| crystal | space group | case | functional | remark | volume [Å³/atom] | lab value |
|---|---|---|---|---|---|---|
| MgZnSeS | Pna21 | - | LDA | - | 21.9 | - |
| TiAs (titanium arsenide) | P-6m2 | - | HSE06 | - | 17.3 | - |
| PtPdSi4 | P4/mmm | - | HSE06 | - | 15.8 | - |
| K2HfCl2I4 | C2/m | +2.4% uniaxial strain along [001] | r2SCAN | - | 38.1 | - |
| MoNbS2Se2 | Amm2 | - | GFN1-xTB (tight binding) | doubtful: it relaxed to a cell whose proportions differ from the given one's by over 8% | 17.6 | - |
| In2Ga2PAs3 | P3m1 | at 2 GPa | HSE06 | - | 24.3 | - |
| WOBr3 (tungsten oxytribromide) | C2/m | uniaxially strained by +1% along [100] | vdW-DF-cx | - | 24.7 | - |
| InGa4P5 | Imm2 | - | GAM | - | 21.9 | - |
| Cd3ZnSe4 | I-42m | - | r2SCAN | - | 27.2 | - |
| D022 TaPd3 | I4/mmm | ε_biax = +1.5% in the (001) plane | revTPSS | - | 15.2 | unstrained TaPd3 (I4/mmm): volume = 15.01 Å³/atom (diffraction) |
| ScZnAlO4 | R3m | - | LDA | - | 10.4 | - |
| Sn2Hg2STe2Se | Pm | - | vdW-DF2 | doubtful: it relaxed to a cell whose proportions differ from the given one's by over 8% | 33.2 | - |